Compound  Space group  Case  Theory  Result  observed
HfSnS$_{2}$Se$_{2}$  P$\bar{3}$m1, #164  -1.5% biaxial strain parallel to (0001)  PET-MAD-S 1.6+D3(BJ) (machine-learned potential)  E$_{strain}$ 5.280 meV per atom; average in-plane normal stress (+ tensile, − compressive) -2.417 GPa  -
NaZnAsO4  I-4  -  r²SCAN  computed bandgap energy 3.7 eV  -
LaBiAl2O6  Imm2  +3% uniaxial strain along [100], other dimensions held  DFT-LDA  E$_{strain}$ 10.07 meV per atom; σ (uniaxial, tension positive) 9.223 GPa  -
KNa$_{2}$Au$_{3}$BiSb  R3m, #160  -  HSE  ρ$_{calc}$ 7.607 g/cm^3; average nearest-neighbor distance 2.994 Å; unit cell dimension a 5.934 Å; c-axis length 21.62 Å; average distance from the Bi site to its 3 nearest neighbors 2.788 Å  -
cubic cesium cadmium chloride  Pm$\bar{3}$m, #221  -  GW (G0W0@LDA)  computed minimum direct band gap 4.270 eV  CsCdCl3 (P63/mmc): optical gap = 4.75 eV (optical absorption)
CdMg$_{3}$S$_{2}$Te$_{2}$  Pm, #6  ε$_{biax}$ = +1.5% in the (001) plane, all other strains zero  r²SCAN  lowest Γ-point phonon frequency excluding acoustic modes (imaginary reported as negative) 45.09 cm^-1; direction-averaged optical dielectric constant 4.895; n$_{avg}$ (long-wavelength limit, mean over directions) 2.212  -
Hg2GeSiAs4  I-4  -  HSE  enthalpy of formation -0.1 eV per atom  -
Ca$_{3}$HfZr$_{2}$Bi$_{6}$  C2/m, #12  -  r²SCAN  average distance d$_{avg}$ from Zr to the 6 nearest atoms 3.021 Å; average distance d$_{avg}$ from Hf to the 6 nearest atoms 3.000 Å  -